DFT results

the lithium hafnate(100) surface (space group C2/m) (film thickness 14.0 Å) was studied in HSE06@PBE, where its valence band maximum below the vacuum level equals 7.16 eV.
A sheet of InGaSe2 (space group R3m) (1 layer) was studied in DFT (LDA) (remark: doubtful: it includes the strain energy of another functional's geometry), where its cleaving energy equals 0.17 J/m^2.
Within DFT (LDA), silicon at a substitutional site (Si_C) (site 1 of 2) in hexagonal graphite (carbon) (1/36 substitution) (remark: doubtful: it includes the strain energy of another functional's geometry) is found to have a ΔE_sub of 3.97 eV.
Within r2SCAN+rVV10, a sheet of WMoSSe3 (space group Cm) (2 layers) is found to have a hole effective mass mh* harmonically averaged over directions of 1.147 m0.
Within DFT (r2SCAN), Al5W (space group P6322) is found to have a mean atomic volume of 15.1 Å^3/atom.
Within HSE06@PBE, the (110) surface of Al2PAs (space group Pmn21) (13.6 Å film) is found to have a calculated band-gap energy of 2.33 eV.
A neutral Nb vacancy in NbMoS2Se2 (space group P-6m2) (24-atom cell) was studied in optB88-vdW, where its N(E) within ~0.4 eV of EF equals 0.386 states/eV per atom.
Within DFT-PBEsol, the (001) surface of Co5Ni (space group P2/m) (18.0 Å film) is found to have a work function Φ of 5.23 eV.
the cubic thallium iodide(110) surface (film thickness 11.9 Å) was studied in DFT (r2SCAN), where its average nearest-neighbor distance ⟨dNN⟩ equals 3.525 Å, its distance between the top and bottom atomic planes of the slab equals 8.957 Å and its separation of the closest pair of atoms equals 3.499 Å.
the Ti2PBr(11-20) surface (space group P-6m2) (film thickness 10.1 Å) was studied in SevenNet-l3i5 (machine-learned potential), where its surface energy equals 1.03 J/m^2.
Within DFT-PBE, the Ti2CaSrO6(100) surface (space group I-42m) (film thickness 5.5 Å) is found to have an average nearest-neighbor distance ⟨dNN⟩ of 1.960 Å, a distance between the top and bottom atomic planes of the slab of 4.582 Å and a separation of the closest pair of atoms of 1.776 Å.
The (10-10) surface of LiGaS2 (space group P-3m1) (12.2 Å film) was studied in PW91 (remark: doubtful: it includes the strain energy of another functional's geometry), where its surface energy equals 0.36 J/m^2.
Within MACE-MPA-0 (machine-learned potential), MoGe2 (space group Pnma) is found to have a mean atomic volume of 16.2 Å^3/atom. Experiment gives it a volume of 15.65 Å³/atom (diffraction).
SnCd2Li4GeS8 (space group Pm) was studied in DFT-PBEsol, where its K0 equals 40 GPa.
The neutral platinum vacancy (Vac_Pt) in PtVTi2 (space group Fm-3m) (32-site supercell, all Δμ = 0 relative to the elemental phases) was studied in DFT-PBE (remark: doubtful: it includes the strain energy of another functional's geometry), where its formation energy E_f equals 4.14 eV.
A free-standing 2D crystal of SnTiSe4 (space group P2/m) (2L) was studied in DFT (LDA), where its cleaving energy equals 0.31 J/m^2.
Within hybrid DFT (HSE06), the (110) surface of CsCl-type RbBr (space group Pm-3m) (11.5 Å film) is found to have a valence band maximum below the vacuum level of 5.97 eV.
Within WC, the neutral potassium vacancy (V_K) in NiKPS4 (space group P42/mnm) (28 atoms per supercell) is found to have a calculated largest gap near EF of 0.809 eV and a calculated electronic gap between occupied and empty levels of 0.000 eV.
TiCoCa3O6 (space group R-3c) was studied in rigid-ion Morse (force field), where its K0 equals 113 GPa.
The (100) surface of PtNiAl2 (space group P21) (4.7 Å film) was studied in DFT-PBE, where its calculated band-gap energy equals 0.00 eV.
Within DFT-PBEsol, the neutral oxygen vacancy (V_O) in anatase hafnium oxide (30-atom cell, Hf-rich growth conditions) is found to have a formation energy E_f of 1.36 eV.
Within MACE-MPA-0 (machine-learned potential), N substituting for C in Nb2C (space group P-3m1) (1 in 9) is found to have a ΔE_sub of -0.72 eV.
A zinc dopant on an aluminum site (Zn_Al) (site 2 of 4) in Al4Te2SeS (space group P3m1) (1/16 substitution) was studied in DFT-PBEsol (remark: doubtful), where its total spin magnetic moment of the cell equals 0.001 Bohr magnetons and its largest local spin magnetic moment μ_spin equals 0.000 Bohr magnetons.
Within HSE06@PBE, the ZnCdTe2(110) surface (space group I-42d) (film thickness 4.5 Å) is found to have a calculated band-gap energy of 2.90 eV.
Within PBE0, the (110) surface of xenotime YPO4 (space group I41/amd) (12.2 Å film) is found to have a calculated direct band gap of 7.228 eV. In the lab, bulk YPO4 (I41/amd) shows an optical gap of 8.55 eV (powder, 7 K, exciton peak in VUV luminescence excitation spectrum).
platinum digermanide (space group Pnnm) was studied in DFT (LDA), where its N(E) within ~0.2 eV of EF equals 0.340 states/eV per atom.
A (001) slab of titanium dioxide (ca. 9 Å thick) was studied in DFT-PBE, where its valence band maximum below the vacuum level equals 6.61 eV.
nickel oxide (space group R-3m) was studied in SCAN, where its largest local spin magnetic moment μ_spin equals 1.568 Bohr magnetons. In experiments on it, the ordered moment is 1.8 μB (NaCl type, rhombohedrally distorted, for Ni).
Ga2PdLi (space group Fm-3m) was studied in LDA (VWN), where its N(E) within ~0.4 eV of EF equals 0.236 states/eV per atom.
GdTaO4 (space group P2/c) was studied in DFT-PBEsol, where its largest local spin magnetic moment μ_spin equals 6.784 Bohr magnetons.
The neutral aluminum vacancy (V_Al) (5-fold site) in hexagonal α-aluminum sulfide (30-atom cell, Al-rich growth conditions) was studied in PBE+D3 (remark: doubtful: it includes the strain energy of another functional's geometry), where its formation energy E_f equals 5.42 eV.
Within DFT-PBEsol, PbLi3KO4 (space group P-1) is found to have a mean atomic volume of 12.3 Å^3/atom. Experiment gives it a volume of 12.34 Å³/atom (diffraction).